First-principles data

| Compound | Symmetry | Case | Theory | Result | observed |
|---|---|---|---|---|---|
| monoclinic Y4Bi2NbSbSe14 | C2/m, #12 | - | SevenNet-0 (machine-learned potential) | frequency of the lowest Γ-point optical mode (negative values denote imaginary frequencies) -47.87 1/cm | - |
| Ni3Ga | Pm-3m | - | GGA-PBE | frequency of the lowest Γ-point optical mode (negative values denote imaginary frequencies) 170.8 1/cm | - |
| monoclinic Ti2HfMoC4 | C2/m, #12 | - | PET-OMAD-S (machine-learned potential) | frequency of the lowest Γ-point optical mode (negative values denote imaginary frequencies) 146.3 1/cm | - |
| trigonal ScCu2InO4 | P-3m1, #164 | - | r²SCAN | frequency of the lowest Γ-point optical mode (negative values denote imaginary frequencies) 45.84 1/cm | - |
| monoclinic ZnSnO3 | C2/m, #12 | - | MACE-MPA-0+D3(BJ) (machine-learned potential) | frequency of the lowest Γ-point optical mode (negative values denote imaginary frequencies) 71.48 1/cm | - |
| hexagonal CdF2 | P6222, #180 | - | GGA-PBEsol | frequency of the lowest Γ-point optical mode (negative values denote imaginary frequencies) -39.08 1/cm; mean clamped-ion dielectric constant 1.758; zero-frequency electronic refractive index (directional average) 1.326; linear birefringence (e-ray index minus o-ray index) 0.008 | CdF2 (Fm-3m): electronic permittivity 2.4, refractive index 1.56 (at 589 nm, 298 K) |
| cubic CuGeAs | F-43m, #216 | - | r²SCAN | frequency of the lowest Γ-point optical mode (negative values denote imaginary frequencies) 70.21 1/cm | - |
| orthorhombic WMoN2 | Pmm2, #25 | under uniaxial strain of -0.75% in the [010] direction | GGA-PBEsol | frequency of the lowest Γ-point optical mode (negative values denote imaginary frequencies) 116.4 1/cm | - |
| hexagonal Re3Sb2S3 | P-62m, #189 | - | PET-OMAD-S (machine-learned potential) | frequency of the lowest Γ-point optical mode (negative values denote imaginary frequencies) 88.53 1/cm | - |
| trigonal Te | - | - | r²SCAN | frequency of the lowest Γ-point optical mode (negative values denote imaginary frequencies) 82.14 1/cm | - |
| hexagonal AlB2 | P6/mmm, #191 | +2.25% biaxial (10-10) strain at constant perpendicular cell length | PET-OMAD-S (machine-learned potential) | frequency of the lowest Γ-point optical mode (negative values denote imaginary frequencies) 243.1 1/cm | - |
| pyrite-type TiO2 | Pa-3 | - | PET-OMat-S (machine-learned potential) | frequency of the lowest Γ-point optical mode (negative values denote imaginary frequencies) -233.5 1/cm | - |
| SC16 GaAs | - | at a pressure of 4 GPa | PET-OMat-S (machine-learned potential) | frequency of the lowest Γ-point optical mode (negative values denote imaginary frequencies) 61.66 1/cm | - |
| triclinic Mg4Hf2SiGeN8 | P1, #1 | - | SevenNet-l3i5 (machine-learned potential) | frequency of the lowest Γ-point optical mode (negative values denote imaginary frequencies) 100.6 1/cm | - |
| tetragonal Sn2CGe | P-4m2, #115 | at a pressure of 3 GPa | DFT-LDA | frequency of the lowest Γ-point optical mode (negative values denote imaginary frequencies) 79.20 1/cm | - |
| RuCoCuAl | F-43m | - | GGA-PBEsol | frequency of the lowest Γ-point optical mode (negative values denote imaginary frequencies) 177.6 1/cm | - |